* GaAlN2 (P4/mmm), +2.4% biaxial strain in the (001) plane: PBE+D3 total energy per atom referenced to zero strain 11.81 meV/atom, avg. in-plane stress (+ = tension) 8.407 GPa
* epsilon-TiH2 (I4/mmm): DFT (r2SCAN) D(E) averaged from about 0.2 eV below to about 0.2 eV above EF 0.322 states/eV per atom, average Fermi velocity 2.860 10⁵ m/s, direction-averaged ωp 3.256 eV, basal-plane Drude plasma energy ħω_p 3.181 eV, Drude plasma energy ħω_p along the c axis 3.401 eV, orientation-averaged ρλ product 16.09 10⁻¹⁶ Ω m²
* InGa2N3 (P3m1): PET-OMat-S (machine-learned potential) mean phonon thermal conductivity κph at a temperature of 300 K 67.06 W/m-K, 300 K lattice thermal conductivity (LTC) transverse to the c axis 74.10 W/m-K, κL,c(300 K) 52.97 W/m-K, isotopically pure lattice thermal conductivity κ_pure at room temperature, averaged over x, y and z 73.51 W/m-K
* HfZrCN (P3m1, #156), on the lattice of HfNbCN: DFT-PBEsol mean distance to the closest neighbouring atom 2.233 Å, average distance from the Zr site to its 6 nearest neighbors 2.251 Å
* fcc NbH2, -1.2% uniaxial strain along [001]: DFT (r2SCAN) volume 8 Å³/atom [experiment: unstrained NbH2 (Fm-3m): volume 7.92 Å³/atom (diffraction)]
* cubic SrCl2, -3% uniaxial strain along [111]: GW (G₀W₀@PBE) computed minimum vertical band gap 8.035 eV [experiment: unstrained SrCl2 (Fm-3m): band gap 7.5 eV (Cl K and L2)]
* ε-Ti2N (P42/mnm), +1.6% uniaxial strain along [110]: DFT-PBEsol electron-phonon coupling constant λ 0.335, electron mean free path λ (300 K) 6.016 nm
* ZrSiC2 (R3m): DFT (r2SCAN) computed minimum vertical band gap 1.305 eV
* α′-Ag3In (Pm-3m), at 2.5 GPa: PET-OMAD-S (machine-learned potential) (remark: without LO-TO splitting) highest phonon wavenumber at q = 0 (without LO–TO splitting) 167 cm^-1
* Ge2Si (I41/amd, #141): DFT-PBEsol volume 22 Å³/atom
* L12 ScAl3 (Pm-3m): DFT-PBEsol volumetric mass density 3.099 g/cm^3, mean distance to the closest neighbouring atom 2.879 Å, a-axis lattice constant 4.071 Å, average distance from the Al site to its 12 nearest neighbors 2.879 Å [experiment: density 3.032 g/cm³ (X-ray density), a = 4.103 Å (L12 ordered cubic, 300 K)]
* tetragonal HfH2, +0.8% biaxial strain in the (001) plane: DFT (r2SCAN) basal-plane ρe-ph at room temperature 12.05 micro-ohm cm, phonon-induced electrical resistivity in the c direction at room temperature 12.45 micro-ohm cm, electron-phonon coupling constant λ 0.213, electron mean free path λ (300 K) 17.11 nm
* ZnO, +2% uniaxial strain along [0001]: GW (G₀W₀@PBE) computed VBM–CBM gap 1.8 eV [experiment: unstrained ZnO (P63mc): band gap 3.4 eV (298 K)]
* body-centered cubic Li: DFT-PBEsol D(E) averaged from about 0.2 eV below to about 0.2 eV above EF 0.481 states/eV per atom, average Fermi velocity 8.367 10⁵ m/s, direction-averaged ωp 6.710 eV, orientation-averaged ρλ product 9.442 10⁻¹⁶ Ω m² [experiment: plasma energy 6.4 eV (Drude fit to optical data)]
* hcp Mg (P63/mmc, #194): DFT (r2SCAN) D(E) averaged from about 0.2 eV below to about 0.2 eV above EF 0.388 states/eV per atom, direction-averaged ωp 7.204 eV, basal-plane Drude plasma energy ħω_p 6.965 eV, Drude plasma energy ħω_p along the c axis 7.659 eV, orientation-averaged ρλ product 11.00 10⁻¹⁶ Ω m², in-plane ρ0 × λ (⊥ c) 11.52 10⁻¹⁶ Ω m²
* BaCO3 (R3m), +4.5% uniaxial strain along [0001]: DFT-PBEsol shear modulus (VRH average) 23.68 GPa, Young's modulus (Voigt–Reuss–Hill average) 61.12 GPa, second-order elastic constant C11 117.0 GPa, second-order elastic constant C12 42.66 GPa, second-order elastic constant C13 33.75 GPa